Q: What does PET-OMAD-S (machine-learned potential) give for alpha-mercury(II) sulfide?
A: The atomic volume is 23.2 Å³/atom.
Experiment gives it a volume of 23.55 Å³/atom (diffraction).

Q: What does DFT-PBEsol give for CdPt3O6 [No. 65] (remark: without LO-TO splitting)?
A: The top zone-centre optical mode is 694 cm-1.

Task: estimate the HISS result for Nb2Ru2CN [No. 6].
Answer: electronic density of states near the Fermi level (within about 0.2 eV) 0.324 states/eV per atom

Q: What does DFT-HSE06 give for NbMoNi4Si6 [Pm]?
A: The calculated band gap is 0.00 eV.

Task: estimate the PET-OMAD-S (machine-learned potential) result for NaYW2O8 [No. 82] (using the NaBiW2O8 cell parameters).
Answer: lowest ω_opt(Γ) (< 0 if imaginary) 74.20 cm-1

Q: What does PET-OMAD-S (machine-learned potential) give for TiSiC2 [No. 8]?
A: The bulk modulus K is 184 GPa.

Q: What does DFT-HSE06 give for LiNbO3 (lithium metaniobate) [No. 99]?
A: The threshold energy for strong absorption (10 per micrometer) is 5.311 eV, the spectral reflectance at 589 nm is 10.98 %, the RI at 589 nm is 1.991, the extinction coefficient at 589 nm is 0.000, the RI at 193 nm is 2.965 and the extinction coefficient at 193 nm is 0.613.
Experimentally, LiNbO3 (R3c) has a refractive index of 2.286 (single crystal, n0).

Task: estimate the DFT-r2SCAN result for BaCuSb [P-6m2].
Answer: atomic volume 29.2 Å³/atom

Q: What does TPSS give for ordered MoSi0.5Ge0.5 [No. 47]?
A: The electronic density of states near the Fermi level (within about 0.2 eV) is 0.810 states/eV per atom and the average Fermi velocity is 5.229 10⁵ m/s.

Task: estimate the DFT-PBEsol result for Fr2AsOCl3F2 [No. 8].
Answer: maximum zone-centre vibrational frequency of the computational cell 830.2 cm-1 and energy of mixing ΔE_mix (reference states: Fr2AsOF5 and Fr2AsOCl5, both in space group I4mm) 11.61 meV per atom

Q: What does r2SCAN+SOC give for L12 Mn3Ge [No. 221]?
A: The electronic density of states near the Fermi level (within about 0.2 eV) is 0.613 states/eV per atom, the highest spin moment of any atom is 3.192 μ_B and the highest atom-resolved orbital moment mL in absolute value is 0.003 μ_B.
Measurements on it find an ordered moment of 0.87 μB (powder, for Mn, saturation magnetisation per Mn).

Q: What does OFR2 give for Ta3AgAu2 [No. 12]?
A: The electronic density of states near the Fermi level (within about 0.4 eV) is 0.771 states/eV per atom.

Q: What does MACE-MPA-0+D3(BJ) (machine-learned potential) give for POFCl2 [No. 14] (at 8 GPa)?
A: The atomic volume is 16.2 Å³/atom.

Task: estimate the EAM (force field) result for TiMoCu [No. 129].
Answer: GH 67.00 GPa, Hill-averaged Young's modulus 173.4 GPa, C11 213.3 GPa, C12 112.7 GPa, C13 107.9 GPa and C33 185.6 GPa

Q: What does DFT-PBEsol give for MgLaNi2Ge2 [No. 164]?
A: The atomic volume is 17.2 Å³/atom.

Task: estimate the PET-MAD-S 1.6+D3(BJ) (machine-learned potential) result for As4Se4Br3Cl [No. 8].
Answer: bulk modulus K 26 GPa

Q: What does GLLB-SC give for TiPdGe [No. 216]?
A: The effective mass of electrons is 0.90 mₑ.

Q: What does DFT (LDA) give for Mg2ZrO4 [No. 55]?
A: The mean electronic dielectric constant ε∞ is 3.818 and the polarization-averaged long-wavelength refractive index is 1.954.

Q: What does PET-OMAD-S (machine-learned potential) give for ScZrN [No. 156]?
A: The bulk modulus K is 119 GPa.

Q: What does DFT (LDA) give for YNiAuZn [R3m] (+2.25% biaxial strain in the (0001) plane)?
A: The atomic volume is 17.5 Å³/atom.

Task: estimate the DFT-PBEsol result for Y2Fe4SnSi3 [No. 38] (remark: doubtful: it relaxed to a cell whose proportions differ from the given one's by over 8%).
Answer: formation enthalpy -0.57 eV/atom

Task: estimate the MS-PBEl result for TaRhPt [P63/mmc] (on the lattice of TaRhCo).
Answer: electronic density of states near the Fermi level (within about 0.2 eV) 0.464 states/eV per atom

Q: What does PET-OMAD-S (machine-learned potential) give for MgHf2Ir [No. 225]?
A: The bulk modulus K is 145 GPa.

Q: What does PBEsol+SOC give for OsAlO4 [No. 14]?
A: The net spin moment is 0.07 Bohr magnetons per atom.

Q: What does DFT-PBEsol give for Pd9AgAu2 [No. 164]?
A: The electronic density of states near the Fermi level (within about 0.4 eV) is 1.240 states/eV per atom, the maximum zone-centre vibrational frequency of the computational cell is 216.4 cm-1 and the energy of mixing ΔE_mix (reference states: Pd3Ag and Pd3Au, both in space group Pm-3m) is -2.946 meV per atom.

Task: estimate the DFT-PBEsol result for RuNi3Si8 [No. 221].
Answer: calculated band gap 0.00 eV

Q: What does DFT (LDA) give for PbZnSSe [No. 186] (at 1 GPa) (remark: without LO-TO splitting)?
A: The top zone-centre optical mode is 292 cm-1.

Q: What does DD-RSH-CAM+SOC give for ordered PbSe0.5Te0.5 [No. 122]?
A: The calculated band gap is 0.84 eV.
When PbSe0.5Te0.5 (alloy, Fm-3m) is measured, the band gap is 0.3 eV (300 K, optical gap).

Q: What does SevenNet-0 (machine-learned potential) give for ordered Zr0.5Hf1.5Ta [No. 123]?
A: The C44 is 0.52 GPa and the νH is 0.491.

Q: What does DFT-r2SCAN give for NaYSeTe [No. 24] (remark: doubtful: it relaxed to a cell whose proportions differ from the given one's by over 8%)?
A: The mh* (harmonic average over directions) is 0.983 mₑ.

Task: estimate the DFT-HSE06 result for Pd3Cu5 [No. 65] (+1.6% uniaxial strain parallel to [001]) (remark: doubtful: it relaxed to a cell whose proportions differ from the given one's by over 8%).
Answer: atomic volume 13.2 Å³/atom

Q: What does DFT-r2SCAN give for B2PAs [No. 122] (-4.5% uniaxial strain parallel to [110]) (remark: without LO-TO splitting)?
A: The top zone-centre optical mode is 825 cm-1.